Computed values

* cadmium bromide CdBr₂, neutral Vac_{Cd} center in a sheet, 36-atom cell: DFT-PBE net spin moment of the cell 2 μB, largest spin moment on one atom 0.139 μB
* molybdenum cobalt boride MoCo₂B₄ [Immm, orthorhombic]: DFT (LDA) volume 8 Å³ per atom [measured: volume 8.34 Å³/atom (diffraction)]